Computed values

Crystal; Symmetry; System; Theory; Remark; Result; measured
ZrSSe; P3m1; neutral sulfur vacancy, 27-atom cell, from the pure elements; rev-vdW-DF2; -; formation enthalpy 3.6 eV; -
Ti2ZrN3; I4/mmm; (110) face, 8.7 Å film; PBEsol; -; electronic density of states near the Fermi level (within about 0.2 eV) 0.498 states/eV per atom; -
Ga3Zr; I4/mmm; -; PET-OMat-S (machine-learned potential); -; V/N 18 Å³ per atom; volume 17.21 Å³/atom (diffraction)
AlCuCo; F-43m; (110) face, 3.9 Å film; PET-OMat-S (machine-learned potential); -; surface energy 1.2 J/m^2; -
hexagonal close-packed Zn; -; (10-10) face, 9.1 Å film; PBE+D3; -; workfunction 4.2 eV; Zn (P63/mmc): work function 4.2 eV (photoelectric emission)
ZnTe; F-43m; neutral H interstitial, 32-atom cell; LDA; doubtful; "total spin moment m_s of the cell 0.342 μ_B; maximum local spin moment 0.056 μ_B"; -
θ-Al2O3; C2/m; (100) surface, 22.9 Å film; MACE-MPA-0 (machine-learned potential); -; surface energy 0.6 J/m^2; Al2O3 (phase not stated): mean surface energy 0.905 J/m² (polycrystal)
MgGeN2; R-3m; neutral nitrogen vacancy, 28-atom cell, from the pure elements; rSCAN; doubtful: it includes the strain energy of another functional's geometry; formation enthalpy 4.0 eV; -
CSi5; P-6m2; neutral silicon on the carbon site, 36-atom cell; WC; -; electronic density of states near the Fermi level (within about 0.4 eV) 0.127 states/eV per atom; -
L12 InAg3; -; -; r2SCAN+SOC; doubtful; electronic density of states near the Fermi level (within about 0.4 eV) 0.310 states/eV per atom; -
HgSr; Pm-3m; (110) face, 8.5 Å film; PBEsol; -; electronic density of states near the Fermi level (within about 0.2 eV) 0.894 states/eV per atom; -
SiTiN2; R-3m; -; MS2; -; computed electronic band gap 0.0 eV; -
2H-MoSe2; -; neutral molybdenum on the selenium site, 24-atom cell; rev-vdW-DF2; -; computed energy gap between occupied and unoccupied states 0.000 eV; -
alpha-Si3N4; P31c; -; PBE; doubtful: it includes the strain energy of another functional's geometry; enthalpy of formation -1.1 eV per atom; formation enthalpy -850.9 kJ/mol, or -1.26 eV/atom (α)
GaSe; -; neutral Ga-on-Se antisite in a sheet, 36-atom cell; PBEsol; -; maximum local spin moment 0.121 μ_B; -
ordered SrCaSi0.5Ge0.5; Pmn2_1; -; HSE06@PBE; -; computed electronic band gap 0.8 eV; -
YTaO4; I-4m2; -; SevenNet-l3i5 (machine-learned potential); -; min. optical phonon freq. at Γ (imag. as negative) -40.16 cm^-1; -
Na5C3N6; Im-3m; substitutional oxygen on the carbon site, 1 in 6; r2SCAN; doubtful: it includes the strain energy of another functional's geometry; substitution energy 3.6 eV; -
kyanite (Al2SiO5); P-1; neutral Al vacancy (site 3 of 4), 32-atom cell, from the pure elements; PET-OMat-S (machine-learned potential); -; formation enthalpy 12.5 eV; -
O1-NiO2; -; atomically thin sheet, 4 layers; LDA; -; cleavage energy 0.3 J/m^2; -
Ga2MnS4; -; atomically thin sheet; PBE; doubtful; workfunction 5.6 eV; -
anti-ThCr2Si2-type BiLa2O2; -; substitutional lead on the bismuth site, 1 in 5; r2SCAN; -; substitution energy 0.7 eV; -
AlBN2; R3m; substitutional gallium on the aluminum site, 1 in 7; r2SCAN; -; "a 2.858 Å; c-axis length 14.02 Å; average distance from the impurity site to the 4 nearest atoms 1.873 Å; per-atom volume change ΔV/V_0 0.724 %"; -
MoTaN2; Pmm2; neutral interstitial oxygen atom, 32-atom cell, from the pure elements; revTPSS; doubtful: it includes the strain energy of another functional's geometry; formation enthalpy 3.8 eV; -
InGaTe2; I4/mcm; -; HSE06; -; computed energy gap between occupied and unoccupied states 0.039 eV; -
tetragonal ZnP2; -; (001) face, 18.4 Å film; PET-OMat-S (machine-learned potential); -; surface energy 0.5 J/m^2; -
WMoSe4; P-6m2; -; PBE+D3(BJ); -; "a 3.277 Å; c-axis length 12.74 Å"; -
PdTiSi2; P2_1/m; (010) face, 5.3 Å film; PBE; -; workfunction 4.3 eV; -
ZnNa2GeO4; C222_1; (110) face, 10.9 Å film; SCAN; -; ionization potential (IP) 5.8 eV; -
LaKC4; C2; -; HSE06@PBE; -; "computed largest gap near E_F 3.720 eV; computed energy gap between occupied and unoccupied states 3.720 eV"; -
nantokite (CuCl); -; (110) face, 5.6 Å film; r2SCAN; -; computed min. direct gap 1.987 eV; bulk CuCl (F-43m): band gap 3.4 eV (direct)
rock-salt ScN; Fm-3m; (110) surface, 11.1 Å film; PBEsol; -; electronic density of states near the Fermi level (within about 0.2 eV) 0.075 states/eV per atom; -